1. Al4Te2SeS [Cm]: PBE+D3(BJ) mean atomic volume 27 A^3/atom
2. Sb2SSeTe [R3m]: PBE+D3(BJ) mean atomic volume 27 A^3/atom
3. TiHfCN [R3m], +0.5% uniaxial strain along [11-20]: PET-MAD-S 1.6 (machine-learned potential) mean atomic volume 11 A^3/atom
4. InGa3SeS3 [P3m1]: optB88-vdW mean atomic volume 25 A^3/atom
5. Sb2O3 [P4_2/mcm]: r2SCAN meta-GGA mean atomic volume 15 A^3/atom; vs lab value: Sb2O3 (Fd-3m): volume 17.10 Å³/atom (diffraction)
6. monoclinic LiYO2 [P2_1/c], +2.4% biaxial strain in the (001) plane: PET-OMat-S (machine-learned potential) mean atomic volume 14 A^3/atom; vs lab value: unstrained LiYO2 (P21/c): volume 12.87 Å³/atom (diffraction)
7. La2AgCuSb4 [P-4m2]: MACE-MPA-0 (machine-learned potential) mean atomic volume 26 A^3/atom
8. ordered AlP0.5As0.5 [R3m], +4.5% biaxial strain in the (0001) plane: r2SCAN meta-GGA mean atomic volume 23 A^3/atom
9. Au3Cu3Sn5Bi [P3m1], +0.8% biaxial strain in the (0001) plane: r2SCAN meta-GGA mean atomic volume 21 A^3/atom
10. Cu2AlGaO4 [P-3m1], -1% biaxial strain in the (0001) plane: TPSS mean atomic volume 10 A^3/atom
11. CdHgSeTe [P3m1]: PET-OMat-S (machine-learned potential) mean atomic volume 34 A^3/atom
12. HfS2 [P6_3/mmc]: r2SCAN+rVV10 mean atomic volume 22 A^3/atom
13. NaCl-type ScBi: GGA-PBEsol mean atomic volume 26 A^3/atom
14. Ga6AlP7 [R3m], +2% uniaxial strain along [11-20]: PET-OMat-S+D3(BJ) (machine-learned potential) mean atomic volume 20 A^3/atom
15. CuSn3O4 [P4mm], at 6 GPa: DFT-LDA mean atomic volume 14 A^3/atom
16. rock-salt BaSe [Fm-3m]: r2SCAN+D3(BJ) mean atomic volume 36 A^3/atom; vs lab value: volume 35.94 Å³/atom (diffraction)